Calculated properties

Within r²SCAN+rVV10, B6P (R-3m) is found to have an average volume per atom of 9 Å³ per atom. Within MS2, KP<sub>3</sub>Si<sub>2</sub> (C2/c, #15) is found to have an average volume per atom of 23 Å³ per atom. As measured, KP3Si2 (C2/c) has a volume of 22.44 Å³/atom (296 K, diffraction). Within r²SCAN+rVV10, NaCl-type AgF (remark: without LO-TO splitting) is found to have a highest optical phonon frequency at Γ of 206 cm-1. In the lab, AgF (Fm-3m) shows a zone-centre TO phonon of 5.1 THz (NaCl structure). Within OFR2, Bi<sub>2</sub>PbS<sub>4</sub> (Pnma, #62) is found to have a formation enthalpy of -0.5 eV/atom.